DFT results

ZrAl2 (Cmmm, #65) | r²SCAN | B0 109 GPa
β-NaFeO2-type LiGaS2 | HSE06 with spin-orbit coupling where it matters, averaged at 300 K, over all directions | average hole effective mass (HSE06) 1.07 m_0
SrCaMgP2 (Cmc21, #36) | r²SCAN+rVV10 | magnetic moment 0.00 μB per atom
Pd3Ag (Cmmm) | r²SCAN (remark: the magnetic order is undecided) | magnetic moment 0.12 μB per atom
NbV2C (Cmcm, #63) | G0W0 from r²SCAN | G0W0 electron lifetime at 2 eV 8.8 fs | electron IMFP at 2 eV (G0W0) 2.3 nm | electron IMFP at 5 eV (G0W0) 0.4 nm | G0W0 quasiparticle lifetime of holes 2 eV below the Fermi level 5.5 fs | hole IMFP at 2 eV (G0W0) 1.2 nm
Li4Ni3Ti3Sb2O16 (Cm) | r²SCAN+U | mean free path at which the normalized cumulative κph reaches 0.5 at 300 K in r²SCAN+U BTE calculations 49.8 nm | Γ_4ph/Γ_total of heat-carrying phonons at 300 K (r2SCAN+U, BTE) 13.8 % | fraction of bulk lattice thermal conductivity retained at a grain size of 50 nm (300 K, r2SCAN+U) 55.9 %
LiInF4 (Pbcn) | HSE06 | computed VBM–CBM gap 6.64 eV
Tl3AsS3 (R3m) | r²SCAN+rVV10 | D_calc 7.05 g/cm³ | E_hull (compound itself excluded from the hull) -26 meV atom⁻¹ | cohesive energy Ec 3.16 eV/atom [observed: density = 7.1 g/cm³ (ellisite, synthetic)]
Ca2CdO3 (P-3m1), (10-12) surface | r²SCAN | valence band maximum below the vacuum level 4.49 eV
K2GeTe4 (P21/c, #14) | HSE06 | computed minimum direct band gap 1.97 eV | D_calc 3.97 g/cm³ | E_hull (compound itself excluded from the hull) -7 meV atom⁻¹ [observed: K2GeTe4 (monoclinic): density = 4.19 g/cm³ (X-ray density from lattice parameters)]
Ca5B3N6 (Im-3m, #229) | r²SCAN+rVV10 | magnetic moment 0.00 μB per atom
Ca2HgCdS4 (I-42m, #121) | HSE06 | computed minimum direct band gap 2.70 eV | computed Eg^SOC 2.56 eV
hexagonal perovskite Ba5Nb4O15 | DD-r²SCANH with spin-orbit coupling | computed VBM–CBM gap 4.89 eV [observed: band gap = 3.59 eV (powder, UV-vis diffuse reflectance)]
ZnInAsTe (R3m, #160) | r²SCAN+rVV10 with the gap of HSE06, with independent particles | optical constant k of the film at 365 nm 1.28 | film RI at 365 nm 3.30
MgCdSe2 (Pna21) | HSE06 | computed VBM–CBM gap 2.58 eV
TaW (Fd-3m, #227) | r²SCAN | ω_log (r2SCAN) 14.6 meV | r2SCAN London penetration depth λL in the clean limit 30 nm | ξ0 (clean limit, r2SCAN) 2670 nm | twice the first moment of the Eliashberg function α²F(ω) in r2SCAN 121 meV²
Mg2GaAsN4 (Pmn21, #31) | HSE06 | computed VBM–CBM gap 3.56 eV
Ag2CdO4 (I41/a, #88) | r²SCAN+U | B0 123 GPa
Ba3ZnIn(120) (Pmc21, #26) | r²SCAN | surface energy σ 0.41 J/m2
RbMgAlF6 (Imma, #74) | r²SCAN+rVV10 | shear modulus G 43 GPa | Young's modulus (Y) 106 GPa
Zr2V3Ni (P63/mmc, #194) | linear response in LDA | max. Stoner factor 0.73
rock-salt InN (Fm-3m) | r²SCAN | atomic volume 12.6 Å³ per atom [observed: InN (P63mc): volume = 15.39 Å³/atom (diffraction)]
AlB2 (P6/mmm, #191) | phonons alone in PBEsol, at 300 K | electron mean free path λ (300 K) 29.0 nm
TiSn2O4 (P42/mbc, #135) | PBEsol | computed VBM–CBM gap 1.04 eV [observed: band gap = 1.5 eV (powder, surface photovoltage spectroscopy)]